PET-OMat-S (machine-learned potential) run on cubic BaSrFe2O6 (Fm-3m, #225) finished: volume = 12.5 Å^3/atom
BLYP run on cubic LiScNiSi (F-43m, #216), biaxial ε_∥ = -1.2%, (001) plane finished: volume = 13.6 Å^3/atom
vdW-DF-C09 run on orthorhombic ordered Sn0.5Ge0.4Si0.1 (Imm2, #44), at a pressure of 2 GPa finished: volume = 27.9 Å^3/atom
MACE-MPA-0 (machine-learned potential) run on wurtzite zinc telluride, +4.5% [0001] uniaxial strain finished: volume = 30.7 Å^3/atom; vs lab value: unstrained ZnTe (P63mc): volume 27.59 Å³/atom (diffraction)